First-principles data

When C1 N3 Nb1 W3 (Pmm2) is calculated with hybrid DFT (HSE06), the mean atomic volume is 10 Å^3/atom.

We ran rev-vdW-DF2 on Al2 In1 Mg2 Rh1 (C2/m) and found that its mean atomic volume is 18 Å^3/atom.

We ran DFT (r2SCAN) on Ba3 O7 Ti2 (Fmm2) (ε_[010] = -1.5%, uniaxial) and found that its mean atomic volume is 14 Å^3/atom.

We ran PBE0-1/3 on As4 Cd1 Ga2 Pb1 (I-42m) and found that its mean atomic volume is 26 Å^3/atom.

When Bi1 Rb2 Te4 Y1 (P2/m) is calculated with vdW-DF-C09, the mean atomic volume is 37 Å^3/atom.

In the lab, MoAs2 (C2) shows a volume of 16.77 Å³/atom (diffraction). When molybdenum diarsenide (Pa-3) is calculated with DFT (r2SCAN), the mean atomic volume is 21 Å^3/atom.

When Ti2Cu2InGa (P-6m2) is calculated with DFT (r2SCAN), the mean atomic volume is 15 Å^3/atom.

We ran DFT (r2SCAN) on Si2CN4 (Aea2) and found that its mean atomic volume is 13 Å^3/atom.

When thortveitite-type scandium pyrogermanate (C2/m) ((100) plane strained biaxially by -0.75%) is calculated with DFT (r2SCAN), the mean atomic volume is 12 Å^3/atom.

When Ca1 Ge2 Pt1 Si1 (I4mm) ((110) plane strained biaxially by +1.2%) is calculated with SCAN+rVV10, the mean atomic volume is 19 Å^3/atom.

When Li2 Sb1 Te1 (Amm2) is calculated with hybrid DFT (HSE06), the mean atomic volume is 24 Å^3/atom.

When In1 S4 Sb1 (P2/m) (ε_[010] = -1.5%, uniaxial) is calculated with HSE06+D3, the mean atomic volume is 23 Å^3/atom.

When Cd1 In2 Pt2 Sc1 (P-4m2) is calculated with DFT (r2SCAN), the mean atomic volume is 22 Å^3/atom.

When Fe1 Mn2 V3 (P4/mmm) is calculated with DFT (PBEsol), the mean atomic volume is 11 Å^3/atom.

We ran SevenNet-l3i5 (machine-learned potential) on Al1 In4 N2 Sb3 (R3m) and found that its mean atomic volume is 26 Å^3/atom.

We ran SOGGA11 on bismuth oxysulfide (P-3m1) ((0001) plane strained biaxially by -1%) and found that its mean atomic volume is 18 Å^3/atom.

When Ca1 Ge1 Mg1 (F-43m) is calculated with DFT (PBEsol), the mean atomic volume is 25 Å^3/atom.

We ran HSE12s on Ge2 Ta2 V1 Zr1 (I4mm) and found that its mean atomic volume is 17 Å^3/atom.

We ran hybrid DFT (HSE06) on Ba2 S1 Se1 (R3m) and found that its mean atomic volume is 35 Å^3/atom.

We ran AM05 on Al1 In2 N5 Y2 (R-3m) and found that its mean atomic volume is 12 Å^3/atom.

When MgHgZnSe3 (P3m1) is calculated with r²SCANh, the mean atomic volume is 26 Å^3/atom.

We ran DFT-LDA on Al6 As4 P1 Sb1 (P3m1) and found that its mean atomic volume is 23 Å^3/atom.

As measured, unstrained TiIr3 (Pm-3m) has a volume of 14.36 Å³/atom (diffraction). When Cu3Au-type TiIr3 ((111) plane strained biaxially by +2%) is calculated with vdW-DF3-opt1, the mean atomic volume is 15 Å^3/atom.

Experiment gives Ag4 Sc1 (I4/m) a volume of 17.58 Å³/atom (diffraction). We ran PET-OMat-S (machine-learned potential) on Ag4 Sc1 (I4/m) and found that its mean atomic volume is 18 Å^3/atom.

We ran DFT (PBEsol) on Pd1 Sr2 (Fm-3m) and found that its mean atomic volume is 33 Å^3/atom.

We ran SevenNet-l3i5+D3(BJ) (machine-learned potential) on Bi1 I2 Lu1 O2 (P4mm) and found that its mean atomic volume is 24 Å^3/atom.

We ran DFT (PBEsol) on Co1 Ir1 Mg1 Zr1 (F-43m) ((110) plane strained biaxially by +1.5%) and found that its mean atomic volume is 15 Å^3/atom.

When lutetium sulfide (R-3) is calculated with MS-B86bl, the mean atomic volume is 25 Å^3/atom.

We ran AM05+U on Lu1 Os2 Si2 (I4/mmm) and found that its mean atomic volume is 16 Å^3/atom.

When Al2 As1 P1 (P-4m2) (4 GPa) is calculated with DFT (PBEsol), the mean atomic volume is 21 Å^3/atom.

In the lab, PbHfO3 (Pbam) at ambient pressure shows a volume of 14.12 Å³/atom (diffraction). We ran MS-B86bl on lead hafnate (R3m) (15 GPa) and found that its mean atomic volume is 13 Å^3/atom.

When Cl4 H2 Na1 Rb1 (I422) is calculated with DFT (r2SCAN), the mean atomic volume is 23 Å^3/atom.